First-principles data

| Crystal | Symmetry | System | Functional | Remark | Cell volume per atom [A^3/atom] | experiment |
|---|---|---|---|---|---|---|
| Na2Ba2H3F3 | P-4m2 | at 12 GPa | DFT (PBEsol) | - | 12.4 | - |
| trigonal HfTa<sub>4</sub>NbC<sub>6</sub> | #156 | - | WC | - | 11.2 | - |
| orthorhombic MgZn<sub>3</sub>O<sub>4</sub> | #25 | biaxially strained by +1.5% in the (001) plane | DFT (PBE) | - | 12.4 | - |
| Ti3V2CN4 | R3m | - | DFT (PBEsol) | - | 9.0 | - |
| tetragonal Ni<sub>2</sub>SeO | #123 | - | CHGNet 0.3.0 (machine-learned potential) | - | 12.3 | - |
| Ni3S4 | Fd-3m | +3% uniaxial strain along [111] | DFT (PBEsol) | - | 14.5 | unstrained Ni3S4 (Fd-3m): volume 15.10 Å³/atom (diffraction) |
| tetragonal CsAgF<sub>2</sub> | #123 | - | DFT (PBEsol) | - | 20.7 | - |
| tetragonal TiSi<sub>2</sub> (titanium disilicide) | #139 | - | DFT (PBEsol) | - | 13.9 | TiSi2 (Fddd): volume 14.14 Å³/atom (diffraction) |
| tetragonal CsPbBr<sub>2</sub>Cl | #123 | biaxially strained by +1% in the (110) plane | DFT (PBE) | - | 41.9 | - |
| AgCoO2 | P4/mmm | at 8 GPa | DFT (PBE) | not the ground state | 10.8 | - |
| orthorhombic Ta<sub>2</sub>NbN<sub>3</sub> | #44 | biaxially strained by +1.2% in the (001) plane | r2SCAN meta-GGA | - | 11.6 | - |
| orthorhombic PtNiSi<sub>2</sub> | #26 | biaxially strained by -1.6% in the (100) plane | PET-OMat-S (machine-learned potential) | - | 13.6 | - |